We ran SOGGA11 on orthorhombic ReCrB₂ [Amm2] and found that its volume per atom is 10 Å^3/atom.

When triclinic GaPSSe₃ [P1] (in the GaAsSSe₃ lattice) is calculated with r2SCAN, the lowest zone-center optical phonon frequency (negative if imaginary) is 56.97 cm-1.

We ran r2SCAN on La4Zr4BiPb3 [I4mm] and found that its electronic density of states near the Fermi level (within about 0.4 eV) is 1.050 states/eV per atom, its maximum zone-centre vibrational frequency of the computational cell is 185.9 cm-1 and its ΔE_mix vs. P4/nmm LaZrBi and P4/nmm LaZrPb is -2.279 meV/atom.

We ran PBEsol on rhombohedral RbKNb₂O₆ [R3m] and found that its ΔHf is -2.6 eV atom⁻¹.

We ran HSE06+D3 on monoclinic I₂Br [C2] (+2% [010] uniaxial strain) (remark: doubtful: it relaxed to a cell whose proportions differ from the given one's by over 8%) and found that its computed band gap Eg is 2.2 eV.

When tetragonal MgYCu₂ [P4/mmm] is calculated with LDA, the electronic density of states near the Fermi level (within about 0.2 eV) is 0.529 states/eV per atom and the mean magnitude of the group velocity on the Fermi surface is 5.726 10⁵ m/s.

When tetragonal In₄GaAl₃P₈ [I4̄m2] is calculated with PET-MAD-S 1.6+D3(BJ) (machine-learned potential) (remark: without LO-TO splitting), the highest-frequency Γ mode without LO–TO splitting is 418 cm-1.

When ZnSiN2 [I-42d] is calculated with WC, the computed minimum direct energy gap is 3.384 eV.

When monoclinic InGa₂BAs₃P [Cm] is calculated with r2SCAN, the volume per atom is 21 Å^3/atom.

We ran BLYP on rutile vanadium(IV) oxide (pressurized to 2.5 GPa) and found that its volume per atom is 10 Å^3/atom. In the lab, VO2 (P42/mnm) at ambient pressure shows a volume of 9.77 Å³/atom (diffraction).

We ran PBEsol on monoclinic Pb₅Se₄Te [C2/m] (remark: doubtful: the gap is so narrow that the bands may be inverted) and found that its average electron effective mass is 0.11 m_0.

We ran vdW-DF-cx on HfTa2MoO6 [R3] and found that its electronic density of states near the Fermi level (within about 0.2 eV) is 0.683 states/eV per atom and its maximum atom-resolved spin moment is 0.000 μB.